When ZnSiO3 (space group Ibam) (+2% uniaxial strain along [001], other dimensions held) is calculated with AM05, the calculated bandgap is 3.51 eV.
When orthorhombic CrTaTi (space group Imma, No. 74) is calculated with PBEsol+DMFT, the largest persistent d-electron local moment in the paramagnet is 0.194 μ_B, the highest instantaneous on-site magnetic moment of the d electrons is 2.002 μ_B and the quasi-particle mass in units of the bare band mass is 1.161.
We ran HLE17 on tetragonal ZnCu2Ca2O2S2 (space group I4/mmm, No. 139) and found that its electron effective mass m* is 0.29 mₑ.
When hexagonal W3NbSe6Te2 (space group P-6m2, No. 187) (ε_[1-100] = +0.8%, uniaxial) is calculated with mBEEF, the near-Fermi-level density of states (DOS, window half-width ≈ 0.4 eV) is 0.245 states/eV per atom.
We ran r²SCAN+D4 on Mg2ZnAl (space group Amm2) (remark: doubtful: it includes the strain energy of another functional's geometry) and found that its energy relative to the P63/mmc phase is -68.64 meV per atom.
When hexagonal VHf6Sb2 (space group P-62m, No. 189) (+3.6% shear, axes [1-100] and [0001]) is calculated with PBEsol+DMFT, the largest persistent d-electron local moment in the paramagnet is 0.261 μ_B, the highest instantaneous on-site magnetic moment of the d electrons is 1.889 μ_B and the quasi-particle mass in units of the bare band mass is 1.070.
When trigonal VMnInF6 (space group P312, No. 149) (ε_[11-20] = -1.2%, uniaxial) is calculated with r2SCAN meta-GGA, the maximum atom-resolved spin moment is 4.609 μ_B and the uniaxial stress (tension positive) is -0.276 GPa.
We ran DFT (PBEsol) on orthorhombic SnNb2Ca2Ge (space group Cmcm, No. 63) (ε_[010] = +0.5%, uniaxial) and found that its near-Fermi-level density of states (DOS, window half-width ≈ 0.4 eV) is 0.626 states/eV per atom, its strain energy Es is 0.152 meV per atom and its uniaxial stress (tension positive) is 0.410 GPa.
Measurements on TiCaN2 (Pmmn) find a volume of 13.41 Å³/atom (293 K, diffraction). We ran r2SCAN meta-GGA on tetragonal TiCaN2 (space group I-42d, No. 122) and found that its mean atomic volume is 14.4 Å^3/atom.
We ran HSE06 hybrid DFT on monoclinic FeMnB8 (space group P2/m, No. 10) and found that its calculated bandgap is 0.00 eV.
Experiment gives As4S3 (Pnma) a = 9.12, b = 7.99, c = 10.1 Å (diffraction, on the paper's own axes). Experiment gives As4S3 (α-dimorphite, Pnma) at ambient pressure a density of 3.55 g/cm³ (directly measured density). When dimorphite (As4S3) (space group Pnma, No. 62) (under 2 GPa pressure) is calculated with HSE06+D3, the unit cell dimension a is 8.845 Å, the unit cell dimension b is 7.614 Å, the c lattice constant is 9.935 Å, the calculated density is 3.930 g/cm^3, the mean NN distance is 2.212 Å and the shortest S nearest-neighbour distance is 2.208 Å.
When rhombohedral AlGa4N2As3 (space group R3m, No. 160) is calculated with DFT (PBEsol), the formation energy from the elements is -0.20 eV atom⁻¹.
When monoclinic MoNb3As6 (space group Cm, No. 8) (under 12 GPa pressure) is calculated with DFT (PBEsol), the near-Fermi-level density of states (DOS, window half-width ≈ 0.2 eV) is 0.303 states/eV per atom.
As measured, AuIn2 (Fm-3m) has a band gap of 0 eV (a metal, no gap). We ran HSE06 hybrid DFT on AuIn2 (space group Fm-3m) and found that its calculated bandgap is 0.00 eV.
We ran BEEF-vdW on Heusler Fe2MnSi and found that its formation energy from the elements is -0.33 eV atom⁻¹.
When rhombohedral Zr2PtS3Se3 (space group R3, No. 146) is calculated with MACE-MPA-0+D3(BJ) (machine-learned potential), the bulk modulus is 36 GPa.
We ran PET-MAD-S 1.6 (machine-learned potential) on rhombohedral Ga4In3P3Sb4 (space group R3m, No. 160) and found that its bulk modulus is 53 GPa.
When monoclinic Mn4CaBaSb4 (space group Pm, No. 6) is calculated with DFT (PBEsol), the mean first-shell distance ⟨R⟩ for the Sb site is 2.678 Å.
When trigonal Al3Cu2Rh (space group P-3m1, No. 164) is calculated with optB86b-vdW, the near-Fermi-level density of states (DOS, window half-width ≈ 0.2 eV) is 0.234 states/eV per atom.
We ran DFT (PBEsol) on cubic ZnCoRhTa (space group F-43m, No. 216) (+2.4% isotropic strain within the (110) plane) and found that its mean atomic volume is 13.8 Å^3/atom.
We ran r2SCAN meta-GGA on Ti3Pt2NiGe3 (space group P3m1) and found that its mean atomic volume is 16.7 Å^3/atom.
We ran r2SCAN meta-GGA on tetragonal AlCr7 (space group I4/mmm, No. 139) (remark: doubtful: the cells may be in different spin or electronic states, so their differences needn't come from the stated change) and found that its C33 is 388.9 GPa and its C44 is 112.0 GPa.
When orthorhombic CdErCsTe3 (space group Cmcm, No. 63) (ε_[001] = -0.75%, uniaxial) is calculated with HSE06 hybrid DFT, the magnetic moment per atom is 0.50 μ_B/atom.
When SiSe2 (space group Ibam) (-1.5% uniaxial strain along [100]) is calculated with r²SCAN+rVV10, the orientationally averaged effective hole mass (harmonic average) is 1.470 mₑ.
We ran r2SCAN meta-GGA on Sn4Se3Te (space group Cmmm) and found that its longest Se–neighbour distance in the first coordination sphere is 3.055 Å.
We ran r2SCAN meta-GGA on tetragonal CrCs2ClBr5 (space group I4mm, No. 107) (ε_biax = +2.4% in the (001) plane, all other strains zero) and found that its mean NN distance is 2.736 Å, its shortest Cr nearest-neighbour distance is 2.330 Å and its longest Cr–neighbour distance in the first coordination sphere is 2.536 Å.
When In2CuSb (space group Amm2) is calculated with PET-OMat-S (machine-learned potential) (remark: without LO-TO splitting), the ω_max(Γ) is 188 1/cm.
When monoclinic Al5Rh2Ti (space group Cm, No. 8) (ε_[001] = +1.6%, uniaxial) is calculated with r²SCAN+D3(BJ), the calculated bandgap is 0.00 eV.
When tetragonal SiGe7 (space group P-4m2, No. 115) (ε_[001] = +3%, uniaxial) is calculated with r2SCAN meta-GGA, the calculated lowest direct bandgap is 0.499 eV.
We ran HSE06 hybrid DFT on orthorhombic AlNi2Mg2 (space group Immm, No. 71) and found that its calculated bandgap is 0.00 eV.
We ran DFT (PBEsol) on a sheet of ScAlCl6 (+3% biaxial strain in its plane) and found that its electron effective mass m* is 1.54 mₑ.
When monoclinic VMo2HfN4 (space group Cm, No. 8) is calculated with DFT (PBEsol), the calculated density is 9.978 g/cm^3, the mean NN distance is 2.096 Å, the unit cell dimension a is 20.35 Å, the unit cell dimension b is 2.996 Å, the c lattice constant is 5.227 Å and the lattice parameter β (conventional cell) is 94.53 deg.